Calculated properties

## MgIn<sub>2</sub>S<sub>4</sub> (space group P-42m, tetragonal)
DFT-PBEsol results
remark: without LO-TO splitting
highest-frequency Γ mode without LO–TO splitting: 345 cm^-1

## Zr2SnS5Se (space group P3m1), at 1 GPa
rVV10 results
remark: without LO-TO splitting
highest-frequency Γ mode without LO–TO splitting: 335 cm^-1

## beta-Si<sub>3</sub>N<sub>4</sub>
DFT-r2SCAN results
remark: without LO-TO splitting
highest-frequency Γ mode without LO–TO splitting: 1069 cm^-1
experiment: highest zone-centre phonon 1045 cm⁻¹ (beta, ceramic, 300 K, micro-Raman)

## Ti<sub>3</sub>Mo<sub>2</sub> (space group R-3m, rhombohedral), +2% biaxial strain in (0001), no Poisson relaxation
DFT-PBEsol results
remark: without LO-TO splitting
highest-frequency Γ mode without LO–TO splitting: 240 cm^-1

## WC-type NbN (space group P-6m2, hexagonal), -3% strain along [11-20], no Poisson relaxation
DFT-HSE06 results
remark: without LO-TO splitting
highest-frequency Γ mode without LO–TO splitting: 589 cm^-1

## Ca<sub>2</sub>GaNbO<sub>6</sub> (space group I4/m, tetragonal)
DFT-r2SCAN results
remark: without LO-TO splitting
highest-frequency Γ mode without LO–TO splitting: 846 cm^-1

## Y2In2S (space group R-3m)
DFT-HSE06 results
remark: without LO-TO splitting
highest-frequency Γ mode without LO–TO splitting: 321 cm^-1

## Pb4ZnS3Se2 (space group I4mm)
PET-OMat-S (machine-learned potential) results
remark: without LO-TO splitting
highest-frequency Γ mode without LO–TO splitting: 239 cm^-1

## Ba<sub>2</sub>Zn<sub>2</sub>BiSbF<sub>2</sub> (space group P4mm, tetragonal)
DFT-r2SCAN results
remark: without LO-TO splitting
highest-frequency Γ mode without LO–TO splitting: 235 cm^-1

## ordered ZrS<sub>0.5</sub>Se<sub>1.25</sub>Te<sub>0.25</sub> (space group P3m1, trigonal)
rVV10 results
remark: without LO-TO splitting
highest-frequency Γ mode without LO–TO splitting: 293 cm^-1

## NbMo<sub>4</sub>Si (space group Amm2, orthorhombic)
PET-OMat-S (machine-learned potential) results
remark: without LO-TO splitting
highest-frequency Γ mode without LO–TO splitting: 281 cm^-1

## BaSrAg4Ge2Si2 (space group Amm2), +4.5% biaxial strain in the (001) plane, other dimensions held
SevenNet-l3i5 (machine-learned potential) results
remark: without LO-TO splitting
highest-frequency Γ mode without LO–TO splitting: 291 cm^-1

## CsIrO<sub>2</sub> (space group P-3m1, trigonal)
DFT-HSE06 results
remark: without LO-TO splitting
highest-frequency Γ mode without LO–TO splitting: 517 cm^-1

## LiHfIrSn (space group F-43m, cubic)
PET-MAD-S 1.6+D3(BJ) (machine-learned potential) results
remark: without LO-TO splitting
highest-frequency Γ mode without LO–TO splitting: 366 cm^-1

## Sr<sub>2</sub>TiGeO<sub>6</sub> (space group Fm-3m, cubic)
HISS results
remark: without LO-TO splitting
highest-frequency Γ mode without LO–TO splitting: 878 cm^-1

## cubic CaGeO<sub>3</sub> perovskite
rigid-ion Morse (force field) results
remark: without LO-TO splitting
highest-frequency Γ mode without LO–TO splitting: 797 cm^-1

## chalcopyrite AgInTe<sub>2</sub>, +2.25% strain along [110], no Poisson relaxation
DFT-PBEsol results
remark: without LO-TO splitting
highest-frequency Γ mode without LO–TO splitting: 158 cm^-1
experiment: unstrained AgInTe2 (I-42d): highest zone-centre phonon 168 cm⁻¹ (far-infrared reflectivity)

## CdI2-type SiS<sub>2</sub> (space group P-3m1, trigonal), (0001)-plane biaxial strain: +3%
rVV10 results
remark: without LO-TO splitting
highest-frequency Γ mode without LO–TO splitting: 510 cm^-1
experiment: unstrained SiS2 (bulk chain structure of edge-sharing tetrahedra, Ibam): highest zone-centre phonon 630 cm⁻¹ (Raman)

## CdTa<sub>3</sub>B<sub>8</sub> (space group P6/mmm, hexagonal)
SevenNet-0 (machine-learned potential) results
remark: without LO-TO splitting
highest-frequency Γ mode without LO–TO splitting: 692 cm^-1

## GeSiS2Se2 (space group C2)
DFT-PBEsol results
remark: without LO-TO splitting
highest-frequency Γ mode without LO–TO splitting: 513 cm^-1

## Ba3SrZn2Bi2Sb2 (space group Pm)
DFT-PBEsol results
remark: without LO-TO splitting
highest-frequency Γ mode without LO–TO splitting: 186 cm^-1

## Ag<sub>3</sub>Pt (space group I4/mmm, tetragonal)
PET-MAD-S 1.6 (machine-learned potential) results
remark: without LO-TO splitting
highest-frequency Γ mode without LO–TO splitting: 176 cm^-1

## RbCdP (space group P6<sub>3</sub>/mmc, hexagonal), same cell size and shape as KCdP
DFT-PBEsol results
remark: without LO-TO splitting
highest-frequency Γ mode without LO–TO splitting: 286 cm^-1

## Hf2VSi2Ge (space group Cmmm), on the lattice of Ti2VSi2Ge
DFT-PBEsol results
remark: without LO-TO splitting
highest-frequency Γ mode without LO–TO splitting: 437 cm^-1

## M'-YTaO4 (space group P2/c), +4.5% shear strain between [010] and [100]
PET-MAD-S 1.6 (machine-learned potential) results
remark: without LO-TO splitting
highest-frequency Γ mode without LO–TO splitting: 803 cm^-1
experiment: unstrained YTaO4 (M' (modified monoclinic), P2/c): highest zone-centre phonon 818 cm⁻¹ (powder, Raman-active modes only, Raman spectroscopy)

## ordered Ga<sub>0.75</sub>Al<sub>0.25</sub>As<sub>0.5</sub>Sb<sub>0.5</sub> (space group Pmm2, orthorhombic)
DFT-PBEsol results
remark: without LO-TO splitting
highest-frequency Γ mode without LO–TO splitting: 345 cm^-1

## MgCdSeS (space group P1)
DFT-r2SCAN results
remark: without LO-TO splitting
highest-frequency Γ mode without LO–TO splitting: 354 cm^-1

## YFe<sub>2</sub>GeSi (space group I4mm, tetragonal), +1.5% biaxial strain in (001), no Poisson relaxation
MACE-MPA-0 (machine-learned potential) results
remark: without LO-TO splitting
highest-frequency Γ mode without LO–TO splitting: 316 cm^-1

## AlBiSe (space group P2<sub>1</sub>/m, monoclinic), +2.4% strain along [010], no Poisson relaxation
DFT (LDA) results
remark: without LO-TO splitting
highest-frequency Γ mode without LO–TO splitting: 380 cm^-1

## Ta<sub>5</sub>Ru (space group C2/m, monoclinic), -1.5% axial strain in the [010] direction
PET-OMat-S (machine-learned potential) results
remark: without LO-TO splitting
highest-frequency Γ mode without LO–TO splitting: 192 cm^-1

## NiPSe<sub>3</sub> (space group C2/m, monoclinic), (001)-plane biaxial strain: +1.2%
rVV10 results
remark: not the ground state; without LO-TO splitting
highest-frequency Γ mode without LO–TO splitting: 434 cm^-1

## ordered Ta<sub>0.5</sub>Nb<sub>0.5</sub>As<sub>2</sub> (space group Cm, monoclinic), +3% axial strain in the [001] direction
GAM results
remark: without LO-TO splitting
highest-frequency Γ mode without LO–TO splitting: 264 cm^-1